Simulation summary

Q: What does MACE-MPA-0 (machine-learned potential) give for PbTi2SnO6 (P4/mmm)?
A: The frequency of the lowest Γ-point optical mode (negative values denote imaginary frequencies) is -182.6 1/cm.

Q: What does GGA-PBEsol give for InGa2P3 (P3m1) (-1% uniaxial strain along [0001])?
A: The average Poisson strain is 0.220 %.

Task: estimate the mBJ result for ScInO3 (P63/mmc) (on the lattice of ScGaO3).
Answer: m_e* 0.50 mₑ

Task: estimate the PBE0 result for ordered Sn0.5Ge0.5Se0.5Te0.5 (P4mm) (+3% uniaxial strain along [100], other dimensions held) (remark: doubtful: the step to a band edge, which was taken from another method's bands, may not hold here).
Answer: computed bandgap energy 0.5 eV

Task: estimate the GGA-PBE result for PbSi3C4 (P3m1) (+0.75% uniaxial strain along [11-20]).
Answer: energy difference ΔE with respect to the unstrained lattice 0.712 meV per atom and uniaxial stress (tension positive) 2.458 GPa

Task: estimate the SevenNet-l3i5 (machine-learned potential) result for the strontium zirconium niobium oxide Sr2ZrNbO6 (P4/mmm).
Answer: V/N 14 Å^3/atom

Q: What does LDA (VWN) give for Fe13Mn3 intermetallic (P4/mmm)?
A: The density of states within about 0.4 eV of the Fermi energy is 1.226 states/eV per atom, the spin polarisation of the electronic states near the Fermi level is 39.16 % and the maximum local spin moment is 2.208 Bohr magnetons.

Task: estimate the GGA-PBEsol result for Ni3AgCuIn intermetallic (P-6m2) (at 5 GPa).
Answer: V/N 13 Å^3/atom

Task: estimate the vdW-DF-C09 result for ordered InSe0.75S0.25 (P3m1).
Answer: m_e* 0.07 mₑ

Task: estimate the mBJ result for the lead zirconium titanium oxide Pb3ZrTi2O9 (Pm) (remark: doubtful).
Answer: m_e* 1.27 mₑ

Task: estimate the rVV10 result for Ti2CCl2 (P-3m1).
Answer: frequency of the lowest Γ-point optical mode (negative values denote imaginary frequencies) 138.9 1/cm

Task: estimate the r²SCAN result for ordered Ta3Ge0.5Si0.5 (Pm-3) (-2% biaxial strain in the (001) plane).
Answer: V/N 16 Å^3/atom

Q: What does MACE-MPA-0 (machine-learned potential) give for β-quartz GeO2 (P6222)?
A: The V/N is 17 Å^3/atom.
When GeO2 (P42/mnm) is measured, the volume is 9.26 Å³/atom (diffraction).

Task: estimate the HSE result for CuAu-type In0.5Ga0.5P.
Answer: computed bandgap energy 1.9 eV
Measurements on In0.5Ga0.5P (alloy, F-43m) find a band gap of 1.9 eV (295 K).

Task: estimate the GGA-PBE result for ordered Na0.5Li0.5NbS3 (R3).
Answer: hole eff. mass (directional harmonic avg.) 1.249 mₑ

Q: What does GGA-PBEsol give for the copper thallium sulfide Cu2TlS2 (I4/mmm)?
A: The density of states within about 0.2 eV of the Fermi energy is 0.538 states/eV per atom, the direction-averaged Drude plasma frequency is 3.104 eV, the ab-plane unscreened plasma frequency is 3.494 eV, the Drude plasma frequency for light polarized along c is 2.121 eV, the directionally averaged resistivity–mean free path product is 19.85 10⁻¹⁶ Ω m² and the resistivity–mean free path product in the basal plane is 15.49 10⁻¹⁶ Ω m².

Q: What does HSE06@PBE give for GaBO2Te (Cc)?
A: The computed bandgap energy is 1.6 eV.

Q: What does MACE-MPA-0+D3(BJ) (machine-learned potential) give for HfSSe (P3m1) (-3.6% biaxial strain in the (0001) plane)?
A: The energy difference ΔE with respect to the unstrained lattice is 30.27 meV per atom and the mean in-plane stress σ_∥ (positive = tensile) is -6.295 GPa.

Q: What does GGA-PBE give for the cobalt nickel boride Co3Ni5B4 (Amm2) (at 6 GPa)?
A: The longest Ni bond length in the first coordination shell is 2.688 Å and the volumetric change is -2.205 %.

Q: What does WC give for the lead niobium tin oxide Pb2NbSnO6 (I4/m)?
A: The V/N is 14 Å^3/atom.

Task: estimate the GGA-PBEsol result for the hafnium zirconium nitride HfZrN (Pm).
Answer: V/N 15 Å^3/atom

Task: estimate the HSEsol result for Mg6SiSnGe (Imm2) (+0.8% biaxial strain in the (010) plane) (remark: doubtful: the step to a band edge, which was taken from another method's bands, may not hold here).
Answer: computed bandgap energy 0.4 eV

Task: estimate the GGA-PBE result for BaAl2SnO6 (R32).
Answer: computed bandgap energy 0.3 eV

Q: What does PBE+U give for the vanadium titanium oxide VTiO3 (Pm-3m) (at 4 GPa)?
A: The density of states within about 0.2 eV of the Fermi energy is 0.610 states/eV per atom, the spin polarisation of the electronic states near the Fermi level is 98.52 % and the maximum local spin moment is 2.671 Bohr magnetons.

Q: What does GGA-PBE give for the lutetium bismuth aluminum oxide LuBiAl2O6 (P4/mmm)?
A: The V/N is 10 Å^3/atom.

Q: What does GGA-PBE give for ordered W0.5Mo0.5N (P3m1) (remark: without LO-TO splitting)?
A: The highest optical phonon frequency at Γ is 706 1/cm.

Q: What does GGA-PBEsol give for the lead tin titanium oxide Pb2SnTiO6 (P4/mmm) (remark: doubtful)?
A: The m_e* is 0.71 mₑ.

Task: estimate the r²SCAN result for the cadmium cobalt oxide CdCoO2 (R-3m) (remark: doubtful: the run may have ended in a false, metastable or unconverged electronic or spin state).
Answer: density of states within about 0.2 eV of the Fermi energy 0.996 states/eV per atom, Fermi-surface average of v_F 0.811 10⁵ m/s and spin polarisation of the electronic states near the Fermi level -98.99 %

Task: estimate the GGA-PBEsol result for YTOS (I4/mmm) (at 4 GPa).
Answer: computed bandgap energy 0.7 eV
Measurements on Y2Ti2O5S2 (Ruddlesden-Popper type layered perovskite, tetragonal, I4/mmm) at ambient pressure find a band gap of 1.9 eV (powder, UV-vis diffuse reflectance spectroscopy).

Q: What does PET-OMat-S (machine-learned potential) give for TaSiC2 (P3m1) (+2.4% biaxial strain in the (0001) plane)?
A: The V/N is 13 Å^3/atom.

Q: What does GGA-PBEsol give for the niobium molybdenum chromium nitride Nb3MoCrN5 (P3m1)?
A: The computed bandgap energy is 0.0 eV.

Task: estimate the r²SCAN+rVV10 result for W3ReS4Se4 (P3m1) (at 4 GPa).
Answer: density of states within about 0.4 eV of the Fermi energy 0.216 states/eV per atom